[DFT-r2SCAN] ordered Sn₁.₅Si₀.₅C (space group Cm, No. 8): E_f = 0.65 eV/atom
[DFT-PBEsol] intermetallic Mn₃Sn (space group P6₃/mmc, No. 194): E_f = 0.10 eV/atom
[revPBE+D3] Ga₅AlAs₆ (gallium aluminum arsenide) (space group Cm, No. 8) (remark: doubtful: it includes the strain energy of another functional's geometry): E_f = -0.40 eV/atom
[DFT-PBE] ordered Hf₀.₅Ti₀.₅O₂ (space group P-4m2, No. 115): E_f = -3.18 eV/atom [measured: HfTiO4 (orthorhombic alpha-PbO2 type, disordered, Pbcn): formation enthalpy = -2034 kJ/mol (powder, 298 K, oxide-melt solution calorimetry with tabulated oxide enthalpies)]
[DFT-PBEsol] ordered InTe₀.₅S₀.₅ (space group Ima2, No. 46) (remark: doubtful: it includes the strain energy of another functional's geometry): E_f = -0.31 eV/atom
[vdW-DF2] intermetallic TiTa₄Ru₅ (space group P4/mmm, No. 123): E_f = -0.41 eV/atom
[DFT-PBEsol] intermetallic CoHf₂ (space group Fm-3m, No. 225): E_f = -0.08 eV/atom
[DFT (LDA)] Fe2Ag4GaSi (space group R-3m) (remark: doubtful: it includes the strain energy of another functional's geometry): E_f = 0.39 eV/atom